DFT results

Within PET-MAD-S 1.6+D3(BJ) (machine-learned potential), CaRbH2F (P4/mmm, no. 123) (remark: without LO-TO splitting) is found to have a maximum zone-center phonon frequency (no LO-TO splitting) of 1201 cm⁻¹.
YVOSe2 (C2/m) (at 5 GPa) was studied in MACE-MPA-0 (machine-learned potential) (remark: without LO-TO splitting), where its maximum zone-center phonon frequency (no LO-TO splitting) equals 435 cm⁻¹.
Within PET-OMat-S (machine-learned potential), AlIn2Cu3O6 (C2/m, no. 12) (remark: without LO-TO splitting) is found to have a maximum zone-center phonon frequency (no LO-TO splitting) of 668 cm⁻¹.
CN (Pnnm) (-4.5% biaxial strain in the (010) plane, other dimensions held) was studied in DFT (PBEsol) (remark: without LO-TO splitting), where its maximum zone-center phonon frequency (no LO-TO splitting) equals 1490 cm⁻¹. Experimentally, unstrained CN (Pbca) has a highest zone-centre phonon of 2340 cm⁻¹ (20 K, Raman spectroscopy).
In2SnSe5 (P1) was studied in DFT (r2SCAN) (remark: without LO-TO splitting), where its maximum zone-center phonon frequency (no LO-TO splitting) equals 256 cm⁻¹.
Cu3Au-type Mn3Ge (+1% biaxial strain in the (001) plane) was studied in HSEsol (remark: doubtful; without LO-TO splitting), where its maximum zone-center phonon frequency (no LO-TO splitting) equals 229 cm⁻¹.
Within HISS, CaInGeH (P3m1) (remark: without LO-TO splitting) is found to have a maximum zone-center phonon frequency (no LO-TO splitting) of 1213 cm⁻¹.
NiLa2P2 (I4/mmm, no. 139) (-1.5% biaxial strain in the (100) plane) was studied in hybrid DFT (HSE06) (remark: without LO-TO splitting), where its maximum zone-center phonon frequency (no LO-TO splitting) equals 413 cm⁻¹.
Within HSE12s, GaSrBaGe (Amm2, no. 38) (remark: without LO-TO splitting) is found to have a maximum zone-center phonon frequency (no LO-TO splitting) of 179 cm⁻¹.
BaAu (R-3m) (on the lattice of BaIr) was studied in DFT (PBEsol) (remark: without LO-TO splitting), where its maximum zone-center phonon frequency (no LO-TO splitting) equals 144 cm⁻¹.
ZrSi2-type HfSi2 (at 4 GPa) was studied in hybrid DFT (HSE06) (remark: without LO-TO splitting), where its maximum zone-center phonon frequency (no LO-TO splitting) equals 465 cm⁻¹.
Within r2SCAN+D3(BJ), Sn2HfS6 (R-3, no. 148) (remark: without LO-TO splitting) is found to have a maximum zone-center phonon frequency (no LO-TO splitting) of 331 cm⁻¹.
SnCu2BeSeS3 (P1, no. 1) was studied in PET-MAD-S 1.6 (machine-learned potential) (remark: without LO-TO splitting), where its maximum zone-center phonon frequency (no LO-TO splitting) equals 505 cm⁻¹.
Within DFT (PBEsol), Tl2ZrBr5I (I4mm) (on the lattice of Cs2ZrBr5I) (remark: without LO-TO splitting) is found to have a maximum zone-center phonon frequency (no LO-TO splitting) of 218 cm⁻¹.
ZnRu2W (Fm-3m, no. 225) (at 2.5 GPa) was studied in DFT (r2SCAN) (remark: without LO-TO splitting), where its maximum zone-center phonon frequency (no LO-TO splitting) equals 253 cm⁻¹.
Within PET-OMAD-S (machine-learned potential), AlTa8 (I4/mmm, no. 139) (-0.5% biaxial strain in the (001) plane) (remark: without LO-TO splitting) is found to have a maximum zone-center phonon frequency (no LO-TO splitting) of 314 cm⁻¹.
Within hybrid DFT (HSE06), Cu2PtNb (P4/mmm, no. 123) (remark: without LO-TO splitting) is found to have a maximum zone-center phonon frequency (no LO-TO splitting) of 217 cm⁻¹.
Within DFT (PBEsol), Zn4Ag2Au4SrBa (C2/m, no. 12) (at 6 GPa) (remark: without LO-TO splitting) is found to have a maximum zone-center phonon frequency (no LO-TO splitting) of 205 cm⁻¹.
CsKSe (P42/mmc) was studied in DFT (r2SCAN) (remark: without LO-TO splitting), where its maximum zone-center phonon frequency (no LO-TO splitting) equals 117 cm⁻¹.
Within MACE-MPA-0 (machine-learned potential), Al3PtBa (I4mm, no. 107) (remark: without LO-TO splitting) is found to have a maximum zone-center phonon frequency (no LO-TO splitting) of 245 cm⁻¹.
Ti2As (P4/nmm, no. 129) (on the lattice of Sc2As) was studied in DFT (PBEsol) (remark: without LO-TO splitting), where its maximum zone-center phonon frequency (no LO-TO splitting) equals 275 cm⁻¹.
Within DFT (r2SCAN), MgBeSe2 (Cm) (remark: without LO-TO splitting) is found to have a maximum zone-center phonon frequency (no LO-TO splitting) of 501 cm⁻¹.
Within r2SCAN+rVV10, SiC (P-6m2) (+1% uniaxial strain along [11-20]) (remark: without LO-TO splitting) is found to have a maximum zone-center phonon frequency (no LO-TO splitting) of 1013 cm⁻¹. When unstrained SiC (3-layer polytype, F-43m) is measured, the highest zone-centre phonon is 795 cm⁻¹ (Raman).
Within HSE06+D3(BJ), Sn2SiS3Se3 (P3m1, no. 156) (remark: without LO-TO splitting) is found to have a maximum zone-center phonon frequency (no LO-TO splitting) of 482 cm⁻¹.